- PdPt3Ge2Si2 [#6], +2.4% biaxial strain parallel to (001): revPBE density of states within about 0.2 eV of the Fermi level 0.257 states/eV per atom
- Sr3HfSnO7 [I4mm]: DFT (r2SCAN) hole mass (harmonic mean over directions) 1.374 m_e
- Pt2SeTe, sheet, on the lattice of Pt2STe: DFT-PBEsol density of states within about 0.2 eV of the Fermi level 0.577 states/eV per atom
- Be5Pt [#216]: DFT-PBE density 7.491 g/cm³, mean distance to the nearest neighbour 2.227 Å, lattice constant a 5.971 Å, mean distance from the Pt site to its 16 nearest neighbours 2.504 Å; vs measured: a = 5.971 Å (single crystal, single-crystal X-ray diffraction)
- L10 NiFe [P4/mmm], -0.75% biaxial strain in the (001) plane: EAM (force field) energy relative to the unstrained cell 0.507 meV/atom, mean in-plane stress, positive in tension -0.985 GPa
- Au [#139]: DFT (LDA) density of states within about 0.2 eV of the Fermi level 0.290 states/eV per atom, mean Fermi velocity 13.63 10⁵ m/s
- PbS2O5 [#14]: DFT-PBEsol (remark: doubtful) electron effective mass 1.58 electron masses
- CoNi4Si10 [Immm], +3% uniaxial strain along [001]: DFT-PBE lattice constant a 3.841 Å, lattice constant b 5.291 Å, lattice constant c 19.76 Å, density 4.751 g/cm³, mean distance to the nearest neighbour 2.338 Å, shortest distance from Ni to its first shell of neighbours 2.339 Å
- ScInAlN3 [#44]: DFT-PBEsol longest distance from Sc to its first shell of neighbours 2.290 Å
- Eu2CoAg [P4/mmm]: DFT-PBEsol (remark: doubtful) density of states within about 0.2 eV of the Fermi level 1.744 states/eV per atom, mean Fermi velocity 1.456 10⁵ m/s, spin polarisation near the Fermi level 75.99 %, largest spin moment on one atom 6.588 μB
- Sb [#221], pressurized to 0.5 GPa: DFT-PBEsol volume 29 Å³ per atom; vs measured: Sb (Pm-3m) at ambient pressure: volume 31.55 Å³/atom (diffraction)
- SrZrNi4P4 [C2/m]: DFT-PBEsol lowest optical phonon at the zone centre (negative if imaginary) 105.0 cm⁻¹
- TiAl [#129], -1.5% axial strain in the [100] direction: DFT (r2SCAN) (remark: without LO-TO splitting) highest zone-center phonon 292 cm⁻¹
- TaW2ReS8 [P2/m]: r²SCAN+rVV10 density of states within about 0.4 eV of the Fermi level 0.486 states/eV per atom
- 2H-WSe2, +0.8% biaxial strain parallel to (0001): PET-OMAD-S+D3(BJ) (machine-learned potential) volume 19 Å³ per atom; vs measured: unstrained WSe2 (P63/mmc): volume 20.15 Å³/atom (diffraction)
- ordered GaP0.5As0.5 [#156]: DFT-PBEsol volume 21 Å³ per atom
- ordered AlP0.8As0.2 [#44]: PBE+D3(BJ) hole mass (harmonic mean over directions) 0.441 m_e
- W2TiVO8 [Immm], -2.4% biaxial strain in the (001) plane: LDA+U (remark: not the ground state) magnetic moment 0.2 μB per atom
- WS2, 2D sheet: PBE0@PBE electron affinity 3.3 eV
- TaMn3Zn4 [Cmmm], -1.5% biaxial strain in the (100) plane: DFT-PBEsol longest distance from Ta to its first shell of neighbours 2.778 Å, strain normal to the (100) plane 2.484 %
- NiCoAl [#216]: DFT-PBE density of states within about 0.2 eV of the Fermi level 1.547 states/eV per atom, mean Fermi velocity 1.784 10⁵ m/s, spin polarisation near the Fermi level -67.07 %, largest spin moment on one atom 0.892 μB
- MgZn5O6 [R3], -2% biaxial strain in the (0001) plane: vdW-DF-cx calculated band gap 1.2 eV
- beta-GeTe: DFT-PBE calculated band gap 0.3 eV; vs measured: GeTe (amorphous): optical gap 0.5 eV (300 K, photon energy where absorption coefficient is 100 cm-1, optical absorption)
- InGaZnO4 [#160], -1.2% biaxial strain parallel to (0001): PET-OMat-S (machine-learned potential) (remark: without LO-TO splitting) highest zone-center phonon 604 cm⁻¹
- MnTe [#194]: hybrid DFT (HSE06) largest spin moment on one atom 4.342 μB; vs measured: ordered moment 5 μB (NiAs type, for Mn)
- ordered Ba0.5Sr0.5Hf0.5Ti0.5O3 [#25], -1.5% biaxial strain parallel to (001): DFT-PBEsol calculated band gap 2.7 eV
- Co2PdSi6 [#164]: PET-OMat-S (machine-learned potential) shear modulus (Hill average) 45.90 GPa, Young's modulus (Hill average) 124.2 GPa, elastic constant C11 206.6 GPa, elastic constant C12 109.2 GPa, elastic constant C13 113.8 GPa, elastic constant C33 180.0 GPa
- LiCo2 [P63/mmc], spins ferromagnetic: DFT-PBE density of states within about 0.4 eV of the Fermi level 0.914 states/eV per atom, spin polarisation near the Fermi level -61.02 %, largest spin moment on one atom 1.670 μB
- Tl2Te5 [#87], +1.6% biaxial strain parallel to (110): DFT-PBE energy relative to the unstrained cell 1.724 meV/atom, mean in-plane stress, positive in tension 0.454 GPa
- ordered Mg0.5Zn0.5SiN2 [#4], -4.5% axial strain in the [001] direction: PBE+D3(BJ) electron effective mass 0.35 electron masses
- In2GaP3 [#9]: MACE-MPA-0 (machine-learned potential) volume 25 Å³ per atom
- zinc-blende GaBi: PBE+D3(BJ) formation energy 0.1 eV per atom